Simulation summary

triclinic ThTe₂BrCl (P1̄, no. 2)
functional: r2SCAN+D4
V/N: 34.8 Å³/atom

Li4Zn5Si3 (P3m1)
functional: r2SCAN+rVV10
solar absorption efficiency of a flat surface: 44 %
plasmonic FOM (−Re ε/Im ε) at 633 nm: 0.00
reflectance at 633 nm: 53 %
daylight transmittance at a film thickness of 10 nm: 16 %
reflectance difference between polarizations at 633 nm: 26 points

tetragonal AuMn₂NaAs₂ (I4mm, no. 107)
functional: HSE06
calculated band gap: 0.90 eV

orthorhombic ScAgS₂ (Pnma, no. 62)
functional: r²SCAN
magnetic moment: 0.00 Bohr magnetons per atom

trigonal LuSrLiN₂ (P3m1, no. 156)
functional: r²SCAN
heat of formation: -1.16 eV per atom

Rb2CuTaS4 (Fddd)
functional: the Bethe-Salpeter equation (on r2SCAN's bands)
BSE binding energy of the lowest singlet exciton: 1.137 eV
splitting between the lowest singlet and the lowest bright exciton: 360 meV
energy of the first non-dark singlet exciton relative to the lowest singlet: 0.000 meV
first bright exciton's total oscillator strength: 0.16 per nm³
oscillator strength of the first bright exciton along its strongest polarization direction: 0.5 per nm³
singlet–triplet energy gap ΔEST: 234.0 meV

tetragonal MnLiP (P4/nmm, no. 129)
functional: r²SCAN
DOS effective mass of electrons mde: 1.42 m_e
electron effective mass in the lightest direction: 0.70 m_e
maximum directional electron effective mass: 0.93 m_e
CB to CB+1 separation ΔE at the CBM k-point: 0.00 eV
valence-band DOS effective mass: 2.65 m_e
effective hole mass mh* along the direction of smallest mass: 0.71 m_e

rhombohedral Cs₃SbS₄ (R3m, no. 160)
functional: r2SCAN+rVV10
density ρ: 3.89 g/cm3
cohesive energy: 3.28 eV per atom

rhombohedral AgGe₃SbTe₅ (R3m, no. 160)
functional: HSE06
calculated band gap: 0.49 eV

rhombohedral Bi₃La₂Ba₂ (R3̄m, no. 166)
functional: r2SCAN+rVV10
V/N: 45.8 Å³/atom

Cs2BiReO6 (C2/c)
functional: r²SCAN
remark: without LO-TO splitting
highest phonon wavenumber at q = 0 (without LO–TO splitting): 994 cm^-1

OF2 (Pnma)
functional: rev-vdW-DF2
magnetic moment: 0.00 Bohr magnetons per atom

rhombohedral BiSbS₃ (R3m, no. 160)
functional: HSE06
calculated band gap: 1.22 eV

orthorhombic PtCdO₃ (Cmcm, no. 63)
functional: r²SCAN
heat of formation: -0.90 eV per atom

tetragonal TiO₅S (P4/n, no. 85)
functional: HSE06
calculated band gap: 5.07 eV

CsLuF4 (Cmcm)
functional: r²SCAN
density ρ: 4.99 g/cm3
cohesive energy: 5.33 eV per atom

monoclinic CrNi₂LiO₄ (P2/m, no. 10)
functional: r2SCAN+U
remark: or more
maximum directional electron effective mass: 50 m_e

MgZn2-type Tc₂Th
functional: PBEsol with the coupling to phonons
linear specific heat coefficient: 9.39 mJ/(mol K²)

cubic Sn₃SrSb₄ (Pm3̄m, no. 221), wavelength: 633, thickness: 10
functional: GGA-PBE
C*: 5
solar absorption efficiency of a flat surface: 19 %
T_vis (10 nm film): 30 %
bandwidth of hyperbolic dispersion: 0.00 eV

CeIrN (P42/mmc)
functional: r²SCAN
density ρ: 11.10 g/cm3
cohesive energy: 6.26 eV per atom
density of states at the Fermi energy: 1.035 per eV per atom

monoclinic Hg₂AgAsBr₂ (P2₁, no. 4)
functional: r²SCAN
density ρ: 6.83 g/cm3
decomposition energy (negative if stable): 30 meV/atom
cohesive energy: 1.89 eV per atom

orthorhombic SiAsCl (Pmn2₁, no. 31)
functional: rev-vdW-DF2
density ρ: 3.16 g/cm3
decomposition energy (negative if stable): 60 meV/atom

orthorhombic Sm₂Te₃ (Pnma, no. 62)
functional: r²SCAN
remark: 4f moments left out
magnetic moment: 0.00 Bohr magnetons per atom

cubic Co₄YLu (F4̄3m, no. 216)
functional: r²SCAN
heat of formation: -0.14 eV per atom

RhSn3PO4 (R3)
functional: r2SCAN+rVV10
ΔEQ(¹¹⁹Sn): 5.20 mm/s

orthorhombic LuLiO₂ (Pnma, no. 62)
functional: r²SCAN
remark: without LO-TO splitting
highest phonon wavenumber at q = 0 (without LO–TO splitting): 692 cm^-1

orthorhombic AgCsBr₂ (Cmcm, no. 63)
functional: r2SCAN+rVV10, averaged at 300 K
mean hole effective mass mh*: 1.07 m_e

orthorhombic SnS (Cmmm, no. 65)
functional: HSE06
calculated band gap: 0.00 eV
expt.: SnS (Pnma): band gap = 1.06 eV (single crystal, XPS and inverse photoemission)

orthorhombic Sc₂S₂BrCl (Pmm2, no. 25)
functional: r²SCAN
best-axis power factor S²σ at optimal electron doping at 600 K for a relaxation time of 10 fs: 94.6 μW/(cm K²)
p-type PF_max (best axis, 600 K, τ = 10 fs): 24.0 μW/(cm K²)
electron transport effective mass at 600 K and a carrier density of 10²¹ cm⁻³: 1.86 m_e
m*_cond (p = 10²¹ cm⁻³, T = 600 K): 1.27 m_e
Nv*K* at 600 K for an electron density of 10²¹ cm⁻³: 3.6
Nv*K* at 600 K for a hole density of 10²¹ cm⁻³: 1.0

TlGaCl4 (I41/a)
functional: an optimally tuned hybrid (PBE-based, with a spin-orbit correction)
calculated lowest direct band gap minus fundamental band gap from the optimally tuned hybrid: 0.18 eV

orthorhombic Ga₂SiS₅ (Imm2, no. 44)
functional: r²SCAN
density ρ: 3.12 g/cm3
decomposition energy (negative if stable): 32 meV/atom

A15 IrTi₃ (Pm3̄n, no. 223)
functional: r²SCAN
spin polarization P of the electric current (P < 0 for minority spin): 9 %
minimum plasma frequency over all directions: 3.23 eV
largest principal value of the plasma frequency tensor: 3.23 eV
ρ × λ: 13.0 10⁻¹⁶ Ω m²
ρ0λ along the optimal transport axis: 13.0 10⁻¹⁶ Ω m²
ρλ along the worst axis: 13.0 10⁻¹⁶ Ω m²